First-principles data

2H epsilon-GaSe, Sn at the Se position (Sn$_{Se}$) (site 1 of 2), substituted fraction x = 1/16 by rev-vdW-DF2 (remark: doubtful) → computed maximum bandgap in the neighbourhood of the Fermi energy 0.214 eV; vs observed: undoped GaSe (P-6m2): band gap = 1.99 eV (micro-photoluminescence peak at room temperature)